Ba4Ru3O10 (Cmce): theory against experiment

Debye temperature: lab: 317 K (polycrystal, calorimetric, heat capacity) | calculated: r2SCAN meta-GGA 365 K
Bulk modulus: lab: 113.3 GPa (X-ray diffraction to 5.4 GPa) | calculated: r2SCAN+D3 112 GPa; vdW-DF2 91.9 GPa; HSE06+D3 118 GPa; DFT (PBE) 97.9 GPa; HSE06 hybrid DFT 108 GPa; DFT-LDA 125 GPa; HSEsol 118 GPa; PBE0 108 GPa; MS2 107 GPa; optB88-vdW 107 GPa; RPBE 84.9 GPa; DFT (PBEsol) 112 GPa; r2SCAN meta-GGA 108 GPa; vdW-DF-cx 112 GPa